Simulation summary

compound  space group  case  method  remark  result  experiment
trigonal W2MoSe4Te2  P3m1  (0001)-plane biaxial strain: +1.5%, cell clamped out of plane  HSE06+D3  -  conduction-band effective mass 0.38 m₀  -
antifluorite rubidium oxide  Fm-3m  -  AM05  -  volume per atom 26 Å³/atom  volume 25.52 Å³/atom (diffraction)
kagome iron germanide  -  +1.6% axial strain in the [11-20] direction  MACE-MPA-0 (machine-learned potential)  -  ΔE vs. the undeformed cell 2.355 meV atom⁻¹; uniaxial stress (tension positive) 3.260 GPa  -
triclinic C2H7ClN4O4Se  P-1  -  r2SCAN+D3(BJ)  -  ΔHf -0.2 eV per atom  -
Cr3Pt7  C2/m  -  r2SCAN  -  mean distance d_avg of the 12 nearest atoms from the Pt site 2.759 Å  -
orthorhombic FeCoPtNi  Pmmm  biaxially strained by +1% in the (001) plane  LDA  -  magnetization M 1.4 μB per atom  unstrained Fe0.25Co0.25Ni0.25Pt0.25 (alloy, Fm-3m): saturation moment per atom 1.464 μB (magnetization isotherm at 50 K)
tetragonal Mg4CuGa  I422  biaxially strained by +2.4% in the (110) plane  WC  -  density of states within about 0.2 eV of the Fermi energy 0.352 states/eV per atom  -
orthorhombic WNbRe2Te8  Imm2  -  r2SCAN+rVV10  doubtful: the average over energy may be far from the value at the Fermi level itself, and can even change the other way  density of states within about 0.4 eV of the Fermi energy 0.537 states/eV per atom  -